With TASK, we obtain for ordered W0.5Mo0.5AsBr in P3m1 ((0001)-plane biaxial strain: +2%) a computed smallest direct gap of 0.888 eV.
Calculations on CaMnWO6 in P312 with vdW-DF-C09 (remark: doubtful: it includes the strain energy of another functional's geometry) yield a ΔHf of -2.54 eV per atom.
Calculations on ordered Sn1.5Ge3.5Pb3 in R3m with r²SCAN yield an average volume per atom of 32.0 Å³/atom.
With PBEsol, we obtain for Mn2Co4AlSn in R-3m (using the Mn2Co4AlGe cell parameters) a D(E) averaged from about 0.2 eV below to about 0.2 eV above EF of 0.367 states/eV per atom, a spin polarisation near the Fermi level of 92.90 %, a Hill-averaged shear modulus GH of 120.7 GPa, an E_VRH of 316.1 GPa, an elastic constant C11 of 475.4 GPa and an elastic constant C12 of 192.2 GPa.
With r²SCAN+D3(BJ), we obtain for PtTe in R-3m (+0.75% shear deformation between [11-20] and [1-100]) a D(E) averaged from about 0.2 eV below to about 0.2 eV above EF of 0.439 states/eV per atom, a mean magnitude of the group velocity on the Fermi surface of 8.420 10⁵ m/s, a strain energy of 0.165 meV per atom and a shear stress σs of 0.300 GPa.
Calculations on YZnAl in P6_3/mmc with r²SCAN (remark: doubtful: the average over energy may be far from the value at the Fermi level itself, and can even change the other way) yield a D(E) averaged from about 0.2 eV below to about 0.2 eV above EF of 0.508 states/eV per atom.
With HISS, we obtain for Li14Mn2O9 in P-3 ((0001)-plane biaxial strain: +1%) a net magnetic moment μ of 0.40 μB/atom.
Calculations on UNiP2 in P4/nmm with LDA yield a D(E) averaged from about 0.2 eV below to about 0.2 eV above EF of 1.381 states/eV per atom, a spin polarisation near the Fermi level of 59.68 % and a largest local magnetic moment (spin contribution) of 0.959 Bohr magnetons.
With PBEsol, we obtain for BeCdSiO4 in I-4 a bulk elastic modulus of 115 GPa.
Calculations on Cu5Zn4Pb in P4/mmm with r²SCAN yield an average volume per atom of 14.1 Å³/atom.
With r²SCAN+SOC, we obtain for a free-standing 2D crystal of titanium(IV) selenide a D(E) averaged from about 0.2 eV below to about 0.2 eV above EF of 0.266 states/eV per atom.
With Stillinger-Weber (force field), we obtain for ordered Cd0.2Hg0.8Se0.2Te0.8 in Imm2 ((001)-plane biaxial strain: -1%) a strain energy of 1.106 meV per atom and an average of the two in-plane principal stresses (tension taken as positive) of -0.548 GPa.
Calculations on TaNbCo3Al3 in P4mm (under biaxial strain of +2% in the (001) plane, other dimensions fixed) with r²SCAN (remark: doubtful: the average over energy may be far from the value at the Fermi level itself, and can even change the other way) yield a D(E) averaged from about 0.2 eV below to about 0.2 eV above EF of 0.833 states/eV per atom.
Calculations on In4SnSb2Se in Ama2 with r²SCAN yield a density ρ of 5.452 g/cm^3, an average nearest-neighbor distance of 2.787 Å, a cell length a of 9.257 Å, a cell length b of 9.252 Å and a c-axis lattice parameter of 12.81 Å.
With SevenNet-l3i5 (machine-learned potential), we obtain for Ti2PtNiCu2Al2 in P-4m2 a lowest optical-branch frequency at the BZ center (negative for an imaginary mode) of 61.06 cm-1.
Calculations on ScBiO4 in Cmmm (under biaxial strain of +1% in the (010) plane, other dimensions fixed) with evGW0@r²SCAN yield an onset energy of strong light absorption (abs. coeff. 10/μm) of 3.178 eV, a power reflection coefficient at 589 nm of 15.95 %, a real part of the complex refractive index at 589 nm of 2.330, an absorption index k at 589 nm of 0.003, a real part of the complex refractive index at 193 nm of 2.118 and an absorption index k at 193 nm of 0.532.
Calculations on tetragonal BIT with HSE06+D3(BJ) yield a computed bandgap of 3.00 eV. In the lab, Bi4Ti3O12 (phase not stated) shows a band gap of 3.1 eV.
Calculations on ordered In0.75Ga0.25P0.5Sb0.5 in Cm with HSE06 yield a computed bandgap of 0.29 eV.
With MS1, we obtain for CoAl2SeO8 in Cmmm a net magnetic moment μ of 0.08 μB/atom.
Calculations on ordered Si0.5Ge0.5 in P-6m2 with optB88-vdW yield an average volume per atom of 22.2 Å³/atom.
With HSE06, we obtain for InScN2 in P3m1 a density ρ of 5.563 g/cm^3, an average nearest-neighbor distance of 2.154 Å, a cell length a of 3.731 Å and a c-axis lattice parameter of 18.61 Å.
With r²SCAN, we obtain for ordered SnS0.2Te0.8 in R-3m ((10-10)-plane biaxial strain: -1%) a strain energy of 1.565 meV per atom and an average of the two in-plane principal stresses (tension taken as positive) of -0.811 GPa.
Calculations on SrSbAsO6 in P312 with PBEsol yield a lowest optical-branch frequency at the BZ center (negative for an imaginary mode) of 126.5 cm-1, a mean high-frequency relative permittivity of 3.525, an onset energy of strong light absorption (abs. coeff. 10/μm) of 4.161 eV, a power reflection coefficient at 589 nm of 11.19 %, a real part of the complex refractive index at 589 nm of 2.005 and an absorption index k at 589 nm of 0.000.
Calculations on SrCu2GeS4 in P3_221 (uniaxially strained by +4.5% along [11-20]) with SevenNet-l3i5 (machine-learned potential) yield an average volume per atom of 21.5 Å³/atom. As measured, unstrained SrCu2GeS4 (P32) has a volume of 20.81 Å³/atom (diffraction).